Sn2Te3S (space group Cm) by LDA → calculated band gap E_g 0.00 eV
Al₃InN₄ (space group Pmmm), on the lattice of Sc3InN4 by GGA-PBEsol → calculated band gap E_g 1.12 eV
HfPtS₂Se₂ (space group Pm), +1.5% shear strain between [010] and [100] by HSE06@PBE → calculated band gap E_g 0.84 eV
AgPtCu₆ (space group P6̄m2) by LAK → calculated band gap E_g 0.00 eV
TiSiC₂ (space group P3m1) by r²SCAN → calculated band gap E_g 1.39 eV
Zr₄TiO₁₀ (space group Immm) by PBE0+D3(BJ)-ATM → calculated band gap E_g 4.17 eV [measured: Zr0.8Ti0.2O2 (alloy, tetragonal, P42/nmc): band gap = 3.68 eV (film, photocurrent spectroscopy)]
hcp Ir (space group P63/mmc), +2% biaxial strain in the (0001) plane, other dimensions held by LDA → calculated band gap E_g 0.00 eV [measured: unstrained Ir (phase not stated): band gap = 0 eV (metallic, no gap)]
Sb₂S₃ (space group R3̄m), +2.4% biaxial strain in the (0001) plane by HSE06 → calculated band gap E_g 0.49 eV [measured: unstrained Sb2S3 (orthorhombic, Pnma): band gap = 1.72 eV (298 K, direct)]
Bi₂In₄SeTe₈ (space group Cm) by r2SCAN+D3(BJ) → calculated band gap E_g 0.27 eV
Mg₄As₂O₉ (space group P3̄c1), P-3c1 order with 50% unlike pairs by HSE06+D3(BJ)-ATM → calculated band gap E_g 4.91 eV
ZrNb₅N₆ (space group Cmmm) by SCAN → calculated band gap E_g 0.00 eV
Hg₂TeO₃ (space group Pma2) by HSE06@PBE → calculated band gap E_g 2.81 eV
InTe, 2D slab by GGA-PBEsol → calculated band gap E_g 1.34 eV
Hf₂Si₂PI (space group P4mm) by HSE06+D3(BJ)-ATM → calculated band gap E_g 0.00 eV
β-Ga₂O₃ by HSE06@PBE → calculated band gap E_g 3.65 eV [measured: band gap = 4.85 eV (300 K)]
HfZrSn₂Se₈ (space group C2), -1% biaxial strain in the (010) plane by GGA-PBE → calculated band gap E_g 0.86 eV
WMo₃Te₈ (space group Pmm2), +1% uniaxial strain along [001] by rev-vdW-DF2 → calculated band gap E_g 0.71 eV
CaCdZnO₃ (space group P3m1) by HSE06@PBE → calculated band gap E_g 1.95 eV
h-BN (space group P6₃/mmc), +2% uniaxial strain along [1-100], other dimensions held by rev-vdW-DF2 → calculated band gap E_g 3.38 eV [measured: unstrained BN (h-BN, P63/mmc): band gap = 5.9 eV (approximate)]
HSnPS3, sheet by LDA → calculated band gap E_g 2.02 eV
rock-salt SrO (space group Fm3̄m) by HSE06@PBE → calculated band gap E_g 5.02 eV [measured: band gap = 6.1 eV (rocksalt, powder, O K-edge XES and XAS)]
Zn₂STe (space group R3m) by GGA-PBE → calculated band gap E_g 0.22 eV [measured: ZnS0.5Te0.5 (alloy): band gap = 2.36 eV]
NbWMo (space group P3m1), -3% biaxial strain in the (0001) plane, other dimensions held by GGA-PBE → calculated band gap E_g 0.00 eV
CdZn₄S₅ (space group R3m) by LDA → calculated band gap E_g 1.62 eV [measured: CdZn4S5 (alloy, F-43m): band gap = 3.25 eV (film, 190 nm, optical absorption)]